Simulation summary

Q: What does r2SCAN give for Co3Sn2Si (space group P1)?
A: The maximum local moment m_max is 0.96 Bohr magnetons, the saturation magnetization is 0.00 T and the absolute DOS spin polarization at EF is 0.00 %.

Task: estimate the r2SCAN+U result for TaNiO4 (space group I41md).
Answer: density 7.83 g/cm3 and E_hull (compound itself excluded from the hull) 90 meV atom⁻¹

Task: estimate the r2SCAN+rVV10 result for the (0001) face of TaInS2 (space group P-6m2).
Answer: γ_surf 0.22 J m-2

Q: What does r2SCAN give for ScNi5 (space group P6/mmm)?
A: The minimum site-exchange energy of two unlike atoms is 2.18 eV.

Q: What does r2SCAN give for the (011) face of Ru5MnSc6 (space group Immm)?
A: The E_vac − EF is 3.40 eV.

Task: estimate the r2SCAN+rVV10 result for EuZnIn3 (space group I4mm).
Answer: density 7.58 g/cm3, E_hull (compound itself excluded from the hull) 6 meV atom⁻¹, cohesive energy (E_coh) 2.83 eV per atom and DOS at the Fermi level 0.34 per eV per atom

Task: estimate the r2SCAN result for the (001) face of Sc4Te2Se3 (space group C2/m).
Answer: γ_surf 0.33 J m-2

Q: What does HSE06 give for MgBa2Cl6 (space group P21/c)?
A: The theoretical bandgap energy is 6.99 eV.

Q: What does r2SCAN give for CsNi2As2 (space group C2/m)?
A: The ΔHf is -0.47 eV per atom.

Q: What does r2SCAN give for PtCa (space group Cmcm)?
A: The bulk elastic modulus is 66 GPa.

Task: estimate the RPBE result for the (210) face of FeMoB (space group Pnma) (slab: large).
Answer: DFT-RPBE adsorption energy E_ads of F -0.914 eV

Q: What does r2SCAN give for Nb2Fe3Ga (space group P63/mmc)?
A: The modulus of rigidity is 87 GPa and the Young modulus is 221 GPa.

Q: What does r2SCAN+D4 give for Bi2GeTe4 (space group R-3m)?
A: The interlayer slip barrier per unit area is 1.86 meV/Å².

Task: estimate the r2SCAN+rVV10 result for CoSbS (space group Pbca).
Answer: volume per atom 16.6 A^3/atom
In experiments on CoSbS (Pbca), the volume is 16.90 Å³/atom (diffraction).

Task: estimate the r2SCAN result for corundum (alumina) (spin-restricted).
Answer: theoretical bandgap energy 7.13 eV
Experiment gives Al2O3 (α, R-3c) a band gap of 8.8 eV (direct).

Q: What does r2SCANh give for ordered Mg0.2Hg0.4Cd0.4Te (space group I-4m2)?
A: The volume per atom is 34.8 A^3/atom.